At the SevenNet-0 (machine-learned potential) level, CdHgS3Zn (P3m1, No. 156) (-3.6% biaxial strain parallel to (0001), zero out-of-plane strain) shows a wavenumber of the lowest-lying optical phonon at the Brillouin zone centre (negative if imaginary) of 25.54 cm-1.
According to PET-OMAD-S+D3(BJ) (machine-learned potential), CdI2-type HfS2 (strained +1.12% in shear between [1-100] and [11-20]) (remark: without LO-TO splitting) has an ω_max(Γ) of 336 cm-1. Experiment gives unstrained HfS2 (1T, P-3m1) a highest zone-centre phonon of 340.2 cm⁻¹ (300 K, Raman scattering).